{"formula": "Pb2TiNbO6", "sg": "P4/mmm, no. 123", "case": "(001) biaxial strain, ε∥ = +2%, ε⊥ = 0", "xc": "SCAN+rVV10", "density of states N(E) averaged over approximately EF ± 0.2 eV [states/eV per atom]": 0.273, "energy relative to the unstrained structure [meV per atom]": 13.66, "average in-plane stress (σxx + σyy)/2 (tensile > 0) [GPa]": 8.280}
{"formula": "TiFeCoGa", "sg": "F-43m, no. 216", "case": "constrained to the TiFeCoAl lattice", "xc": "DFT (PBEsol)", "density of states N(E) averaged over approximately EF ± 0.2 eV [states/eV per atom]": 0.194, "average electron speed at the Fermi level [10⁵ m/s]": 2.333, "largest single-site spin moment (m_max) [μ_B]": 0.000}
{"formula": "TiGe2", "sg": "I4/mmm, no. 139", "case": "constrained to the MoGe2 lattice", "xc": "HSE06 hybrid DFT", "density of states N(E) averaged over approximately EF ± 0.2 eV [states/eV per atom]": 0.661, "average electron speed at the Fermi level [10⁵ m/s]": 5.747}
{"formula": "Zr6IrPd", "sg": "I4/mmm, no. 139", "case": "constrained to the Ti6IrPd lattice", "xc": "HSE12s", "density of states N(E) averaged over approximately EF ± 0.2 eV [states/eV per atom]": 0.528}
{"formula": "RuB", "sg": "Immm, no. 71", "xc": "r2SCAN meta-GGA", "density of states N(E) averaged over approximately EF ± 0.2 eV [states/eV per atom]": 0.293, "average electron speed at the Fermi level [10⁵ m/s]": 6.550, "Voigt–Reuss–Hill shear modulus [GPa]": 158.0, "E_Hill [GPa]": 404.3, "relative total energy (P-6m2 phase taken as zero) [meV per atom]": 1.08, "Voigt-Reuss-Hill Poisson ratio ν_VRH": 0.280}
{"formula": "BaRh2GeP", "sg": "I4mm, no. 107", "xc": "DFT (PBEsol)", "density of states N(E) averaged over approximately EF ± 0.2 eV [states/eV per atom]": 0.415, "Voigt–Reuss–Hill shear modulus [GPa]": 48.91, "E_Hill [GPa]": 123.2, "elastic stiffness c11 [GPa]": 178.9, "elastic stiffness c12 [GPa]": 76.34, "elastic stiffness c13 [GPa]": 52.86}
{"formula": "Li5Ag3", "sg": "Cmmm, no. 65", "xc": "r2SCAN meta-GGA", "density of states N(E) averaged over approximately EF ± 0.2 eV [states/eV per atom]": 0.325}
{"formula": "Ni5SbTe2", "sg": "I4/mmm, no. 139", "xc": "LDA (VWN)", "density of states N(E) averaged over approximately EF ± 0.2 eV [states/eV per atom]": 0.704}
{"formula": "alpha-Ti", "sg": "P63/mmc, no. 194", "case": "(10-10) in-plane biaxial strain of +1%", "xc": "DFT (PBEsol)", "density of states N(E) averaged over approximately EF ± 0.2 eV [states/eV per atom]": 1.151, "average electron speed at the Fermi level [10⁵ m/s]": 2.673, "unscreened plasma energy averaged over polarisation directions [eV]": 3.885, "direction-averaged ρλ [10⁻¹⁶ Ω m²]": 11.37, "energy relative to the unstrained structure [meV per atom]": 1.988, "average in-plane stress (σxx + σyy)/2 (tensile > 0) [GPa]": 1.794, "experimental value": "unstrained Ti (P63/mmc): plasma energy = 2.52 eV (Drude fit by eye to infrared optical constants)"}
{"formula": "MoP2", "sg": "Cmc21, no. 36", "case": "-1.5% [100] uniaxial strain", "xc": "HSE06 hybrid DFT", "density of states N(E) averaged over approximately EF ± 0.2 eV [states/eV per atom]": 0.104}
{"formula": "NbO", "sg": "Pm-3m", "case": "+1% uniaxial strain along [111]", "xc": "DFT (PBEsol)", "density of states N(E) averaged over approximately EF ± 0.2 eV [states/eV per atom]": 0.379, "unscreened plasma energy averaged over polarisation directions [eV]": 5.531, "Drude plasma frequency for light polarized in the basal plane [eV]": 5.547, "intraband plasma energy for polarisation parallel to the c axis [eV]": 5.497, "direction-averaged ρλ [10⁻¹⁶ Ω m²]": 10.20, "resistivity–mean free path product in the basal plane [10⁻¹⁶ Ω m²]": 10.16}
{"formula": "Ni2Ge", "sg": "P-62m, no. 189", "xc": "r²SCAN-L", "density of states N(E) averaged over approximately EF ± 0.2 eV [states/eV per atom]": 0.329}